Simulation summary

| Crystal | Space group | experiment | Method | Remark | Result |
|---|---|---|---|---|---|
| AlCs₂KP₂ | Ibam | - | r2SCAN meta-GGA | - | atomic volume 32 Å³ per atom |
| NiO₃Rb₃ | C2/m | - | r2SCAN meta-GGA | - | mass density 4.39 g/cm³; energy above the convex hull of competing phases -18 meV per atom; E_coh per atom 3.50 eV atom⁻¹ |
| CoGeMnNi | F4̄3m | - | DFT (PBEsol) | - | calculated electronic band gap 0.0 eV |
| NiO₃Tc | R3̄ | - | r2SCAN+U | - | calculated electronic band gap 1.8 eV |
| CuK₂Se₄Ta | Fddd | volume 28.92 Å³/atom (293 K, diffraction) | r2SCAN+rVV10 | - | atomic volume 28 Å³ per atom |
| Na4FeO2F3 | R-3m | - | r2SCAN+U | the magnetic order is undecided | total magnetic moment per atom 0.5 μB/atom |
| Cs₄Sn₅ | I4 | - | HSE06 hybrid DFT | - | calculated electronic band gap 1.0 eV |
| LiAlVO3 | C2 | - | r2SCAN meta-GGA | - | magnetic energy difference ΔE = E_other − E_FM (lowest-energy other order) -335 meV per magnetic atom |
| Ba2Hf3O8 | Cmmm | - | DFT (PBE) | - | mass density 8.22 g/cm³; energy above the convex hull of competing phases 47 meV per atom; E_coh per atom 7.00 eV atom⁻¹ |
| Cs3ScCl6 | Fm-3m | - | r2SCAN meta-GGA | - | high-frequency dielectric constant ε_∞ (r2SCAN) 2.57 |
| Y₂Mo₃O₁₂ (yttrium molybdate) | R32 | Y2Mo3O12 (P-421m): volume 16.54 Å³/atom (293 K, diffraction) | DFT (PBE) | - | atomic volume 22 Å³ per atom |
| RbCH₄(HF₂) | Cmc2₁ | - | HSE06 hybrid DFT | - | calculated electronic band gap 9.0 eV |
| Cl₃Ir₂RhTe₃ | Cmc2₁ | - | r2SCAN+D4 | - | calculated electronic band gap 1.4 eV |
| kermesite (antimony oxysulfide) | P1̄ | - | r2SCAN+D4 | - | formation energy from the elements -0.7 eV atom⁻¹ |
| Na₂O₄PbTi | Cm | - | r2SCAN meta-GGA | - | formation energy from the elements -2.3 eV atom⁻¹ |
| KLuCdF6 | P-6 | - | r2SCAN meta-GGA | - | mass density 6.44 g/cm³; E_coh per atom 4.73 eV atom⁻¹ |